vdW-DF-cx gives NbSi₃C₂Ge₂ [P3m1, #156] a volume per atom of 14.7 Å^3/atom.
DFT-PBEsol gives AgSnF₆ [P1̄, #2] (under biaxial strain of +3% in the (001) plane) a near-Fermi-level density of states (DOS, window half-width ≈ 0.2 eV) of 0.757 states/eV per atom, an elastic strain energy of 3.219 meV per atom and an average in-plane stress (tensile positive) of 1.046 GPa.
MACE-MPA-0 (machine-learned potential) gives Al₂PSb [R3m, #160] a volume per atom of 24.7 Å^3/atom.
PET-OMAD-S (machine-learned potential) gives TaNbAsP [Imm2, #44] (under biaxial strain of -1.2% in the (010) plane) a volume per atom of 16.1 Å^3/atom.
PBE+SOC predicts that a sheet of Ti3S5Te (remark: doubtful) has a near-Fermi-level density of states (DOS, window half-width ≈ 0.2 eV) of 0.275 states/eV per atom.
DFT-PBE gives HfZr₃Se₈ [P4̄2m, #111] a calculated min. direct gap of 0.502 eV.
DFT-PBEsol predicts that a two-dimensional crystal of Sn₃GeSe₄ (remark: doubtful) has an IP of 4.52 eV.
DFT-PBEsol predicts that NbSnS2 [P63/mmc] (remark: doubtful) has a near-Fermi-level density of states (DOS, window half-width ≈ 0.2 eV) of 0.330 states/eV per atom.
DFT-PBEsol predicts that CdZnSiO₄ [Pmc2₁, #26] has a harmonic mean of the directional hole effective masses of 1.330 mₑ.
GFN1-xTB (tight binding) gives HfSi3C4 [P3m1] (remark: without LO-TO splitting) a highest Γ-point phonon frequency of 846 1/cm.
DFT-PBE predicts that CaCl2-type CaBr₂ [Pnnm, #58] (ε_[010] = -0.5%, uniaxial) has an elastic strain energy of 0.038 meV per atom and a uniaxial normal stress (compression negative) of -0.072 GPa.
PET-MAD-S 1.6 (machine-learned potential) predicts that HfZrO₄ [Cmmm, #65] (ε_[100] = +2%, uniaxial) has an elastic strain energy of 5.904 meV per atom and a uniaxial normal stress (compression negative) of 7.355 GPa.
DFT-PBE gives PtNi₂Cu₄ [R3m, #160] (ε_[0001] = +2%, uniaxial) a lattice parameter a of 2.604 Å, a unit-cell parameter c of 44.73 Å, a mass density of 10.75 g/cm^3, a ⟨dNN⟩ of 2.556 Å, a d_min(Cu–first shell) of 2.537 Å and a maximum distance from Cu to its first-shell neighbors of 2.749 Å.
revPBE+D3(BJ) predicts that Rb₂Te [P6₃/mmc, #194] (6 GPa) has a volume per atom of 32.6 Å^3/atom.
SCAN predicts that YScAl4N6 [Cm] (-0.75% biaxial strain in the (001) plane) has an electron band mass of 0.46 mₑ.
r²SCAN+rVV10 gives ε-Cu₃Sn [Pmmn, #59] (under biaxial strain of -1.2% in the (001) plane) a volume per atom of 13.8 Å^3/atom. Measurements on unstrained Cu3Sn (Pmmn) find a volume of 14.05 Å³/atom (diffraction).
DFT-r2SCAN gives Nb₂O₅ [Cmmm, #65] (under uniaxial strain of +2.4% in the [100] direction, other dimensions fixed) (remark: doubtful: it includes the strain energy of another functional's geometry) an elastic strain energy of 15.50 meV per atom.
rigid-ion Morse (force field) predicts that MgZnO₂ [P6̄m2, #187] (under biaxial strain of -1.5% in the (101̄0) plane) has an elastic strain energy of 2.490 meV per atom and an average in-plane stress (tensile positive) of -2.467 GPa.
DFT-PBE gives CsSnClIBr [P4/mmm, #123] (ε_[100] = -2.4%, uniaxial) (remark: doubtful) an elastic strain energy of 3.276 meV per atom.
DFT-PBE predicts that RbFe2S3 [Cmcm] (+0.8% uniaxial strain along [100]) has a near-Fermi-level density of states (DOS, window half-width ≈ 0.4 eV) of 0.628 states/eV per atom, a spin polarization P close to the Fermi level of -10.01 %, a maximum atom-resolved spin moment of 0.364 μB, an elastic strain energy of 0.058 meV per atom and a uniaxial normal stress (compression negative) of 0.170 GPa.
DFT-r2SCAN predicts that SnZrO3 [P4mm] has a harmonic mean of the directional hole effective masses of 0.546 mₑ and a total-energy difference E − E_Pm3̄m of -120.4 meV per atom.
MACE-MPA-0 (machine-learned potential) predicts that In2Ga2SbBi3 [Pm] (-2.4% biaxial strain in the (001) plane) has an elastic strain energy of 2.730 meV per atom and an average in-plane stress (tensile positive) of -0.575 GPa.
DFT-PBEsol predicts that In₂BSb₃ [P3̄m1, #164] ((112̄0) in-plane biaxial strain of +2%, no out-of-plane cell relaxation) has a near-Fermi-level density of states (DOS, window half-width ≈ 0.2 eV) of 0.443 states/eV per atom and an average in-plane stress (tensile positive) of 2.204 GPa.
GFN1-xTB (tight binding) predicts that Ge₃SiC₂ [P3m1, #156] (1 GPa) has a near-Fermi-level density of states (DOS, window half-width ≈ 0.2 eV) of 0.406 states/eV per atom.